Calculated properties

Ge3SSeTe (Cm)
functional: PBE0@PBE
calculated minimum vertical band gap: 1.471 eV

HfTiCN (P4/mmm, No. 123), [001] axis strained by +1.6%, remaining dimensions unchanged
functional: PET-OMAD-S (machine-learned potential)
remark: without LO-TO splitting
highest-frequency Γ mode without LO–TO splitting: 623 1/cm

WTe$_{2}$, free-standing 2D crystal, uniaxial strain ε$_{yy}$ = +1.6%, y in-plane and ⊥ shortest lattice vector
functional: PW91
IP: 4.8 eV

Ti$_{2}$BiKO$_{6}$ (I-42m, No. 121)
functional: DFT (PBEsol)
cell volume per atom: 12 Å^3/atom

defect stannite In$_{2}$ZnSe$_{4}$
functional: PBEsol+D3
calculated minimum vertical band gap: 0.834 eV
expt.: In2ZnSe4 (I-42m): band gap = 1.82 eV (film, 293 K, optical absorption)

NiCoF$_{4}$ (Cmmm, No. 65), ε$_{biax}$ = +2.4% in the (001) plane
functional: LDA+U
remark: doubtful: the cell isn't fully relaxed
cell volume per atom: 11 Å^3/atom

SiGe (P6$_{3}$/mmc, No. 194)
functional: SevenNet-0 (machine-learned potential)
remark: doubtful: it relaxed to a cell whose proportions differ from the given one's by over 8%
shear modulus (VRH average): 26.15 GPa
E$_{VRH}$: 71.46 GPa
ΔE relative to P3m1: 287.2 meV/atom

HfSiC2 (R3m)
functional: AM05
ΔH$_{f}$: 0.0 eV per atom

δ-Al$_{3}$Pd$_{2}$ (P-3m1, No. 164)
functional: DFT (PBEsol)
calculated density: 6.183 g/cm3
average nearest-neighbor distance: 2.532 Å
unit-cell parameter a: 4.200 Å
unit cell dimension c: 5.164 Å
mean radius of the first coordination shell around the aluminum site: 2.743 Å
expt.: density = 6.132 g/cm³ (X-ray), a = 4.219, c = 5.161 Å (D5_13)

ZrIr6Ge3Si3 (P-6m2)
functional: DFT (PBEsol)
cell volume per atom: 15 Å^3/atom

Al$_{3}$As$_{2}$Sb (Cm, No. 8), ε$_{biax}$ = +2% in the (001) plane
functional: r2SCAN meta-GGA
distance from Sb to its farthest first-shell neighbor: 2.670 Å
(001) out-of-plane strain: -1.538 %

W$_{3}$Fe$_{5}$ (Im-3m, No. 229)
functional: AM05
remark: doubtful: it includes the strain energy of another functional's geometry
ΔH$_{f}$: 0.2 eV per atom

CdPbTe$_{2}$ (Cm, No. 8)
functional: rev-vdW-DF2
cell volume per atom: 34 Å^3/atom

ordered InGa0.5Al0.5Se3 (Cm)
functional: DFT (PBE)
calculated band gap E$_{g}$: 1.0 eV

PbMgLa$_{2}$ (P6$_{3}$/mmc, No. 194)
functional: MACE-MPA-0 (machine-learned potential)
remark: without LO-TO splitting
highest-frequency Γ mode without LO–TO splitting: 206 1/cm

Al$_{4}$In$_{3}$As$_{3}$Sb$_{4}$ (R3m, No. 160)
functional: DFT (PBEsol)
remark: doubtful: it includes the strain energy of another functional's geometry
ΔH$_{f}$: -0.1 eV per atom